According to mBEEF, Zn₂Au₂LaBa (P3̄m1, trigonal) has a density of states within about 0.2 eV of the Fermi level of 0.610 states/eV per atom.

According to HSE06 hybrid DFT, InAu₄Sr (F4̄3m, cubic) has a density of states within about 0.2 eV of the Fermi level of 0.496 states/eV per atom.

According to PET-OMat-S (machine-learned potential), YCuOS (P4/nmm) (at 5 GPa) has a volume of 14.5 Å³/atom.

At the HSE06 hybrid DFT level, CdPbSrO₂Br₂ (Cm, monoclinic) shows a formation energy of -1.66 eV/atom.

According to r2SCAN+rVV10+SOC, TlAl₂Ir₃Mn₃Ta₃ (Imm2, orthorhombic) ((001) in-plane biaxial strain of -1.5%) has an energy relative to the unstrained cell of 8.191 meV/atom and a mean in-plane stress, positive in tension of -6.060 GPa.

According to DFT-LDA, Zn₂Cu₂ZrSr (P3̄m1, trigonal) has a density of states within about 0.2 eV of the Fermi level of 0.631 states/eV per atom.

According to r2SCAN meta-GGA, ordered Ga₀.₂₅Al₀.₇₅As (P4̄3m, cubic) (remark: without LO-TO splitting) has a highest zone-center phonon of 381 cm-1.

According to DFT (PBEsol), Co₄RhHf (F4̄3m, cubic) has a magnetic moment of 1.03 μB/atom.

At the HSEsol level, In₂ZnAg (Amm2, orthorhombic) shows a theoretical band gap of 0.00 eV.

At the rVV10 level, HgI₂Br (P1, triclinic) shows a formation energy of -0.58 eV/atom.

According to r2SCAN meta-GGA, ZnAgCaSi₂ (I4̄m2, tetragonal) ((001) in-plane biaxial strain of +1.5%) has a volume of 18.8 Å³/atom.

At the DFT (PBEsol) level, pyrite-type palladium diselenide ((001) in-plane biaxial strain of +2.25%) shows a volume of 19.8 Å³/atom. Measurements on unstrained PdSe2 (Pbca) find a volume of 21.20 Å³/atom (diffraction).

According to TASK, Pd₅CuTi₂ (I4/mmm, tetragonal) ((001) in-plane biaxial strain of -3.6%) has a density of states within about 0.2 eV of the Fermi level of 0.650 states/eV per atom, a spin polarisation near the Fermi level of 90.24 % and a largest spin moment on one atom of 0.625 μB.

According to DFT-LDA, Al₂LaBaO₆ (Fm3̄m, cubic) has a volume of 11.0 Å³/atom.

At the r2SCAN+D3(BJ)-ATM level, Sc₂La₄O₉ (P3̄m1, trigonal) shows a formation energy of -3.63 eV/atom.

According to PET-OMat-S (machine-learned potential), MgNaRbSe₂ (I4̄m2, tetragonal) has a volume of 30.0 Å³/atom.

According to MACE-MPA-0 (machine-learned potential), ScGaCO (R-3m) has a bulk modulus of 176 GPa.

At the BEEF-vdW level, GaFeIrSc (F4̄3m, cubic) shows a lowest optical phonon at the zone centre (negative if imaginary) of 147.3 cm⁻¹.

At the DFT-LDA level, GaYN₂ (P4̄m2, tetragonal) shows a theoretical smallest direct gap of 1.872 eV.

At the DFT-LDA level, Zr₂C (dizirconium carbide) (R3̄m, rhombohedral) shows a volume of 16.5 Å³/atom.

According to PET-MAD-S 1.6+D3(BJ) (machine-learned potential), ZnYPO (R3̄m, rhombohedral) (+4.5% [11̄00]/[112̄0] shear strain) (remark: without LO-TO splitting) has a highest zone-center phonon of 465 cm-1.

At the HSE03+SOC level, Ru4C2SSe (P-6m2) shows a density of states within about 0.2 eV of the Fermi level of 0.464 states/eV per atom.

According to DFT (PBEsol), CuRu₂Co (P4/mmm, tetragonal) has a density of states within about 0.4 eV of the Fermi level of 1.240 states/eV per atom, a spin polarisation near the Fermi level of -7.96 % and a largest spin moment on one atom of 0.678 μB.

According to DFT-LDA, AlCoTa (Imma, orthorhombic) (remark: doubtful: it includes the strain energy of another functional's geometry) has a formation energy of -0.41 eV/atom.